DFT results

formula; space group; functional; result; experiment
tetragonal Sc2AlN3; No. 139; DFT-PBEsol; "Voigt–Reuss–Hill shear modulus 166.3 GPa; Young's modulus (Voigt–Reuss–Hill average) 397.6 GPa; single-crystal elastic constant C11 445.5 GPa; single-crystal elastic constant C12 69.55 GPa; single-crystal elastic constant C13 130.0 GPa; single-crystal elastic constant C33 408.2 GPa"; -
B1 lead selenide; -; LDA (VWN); calculated minimum direct energy gap 0.158 eV; smallest direct gap 0.29 eV (rocksalt, 300 K)
trigonal BaAlGeH; No. 156; DFT-PBEsol; cell volume per atom 21 Å³ per atom; volume 21.32 Å³/atom (300 K, diffraction)
tetragonal InYAl2N4; No. 82; DFT-PBEsol; cell volume per atom 13 Å³ per atom; -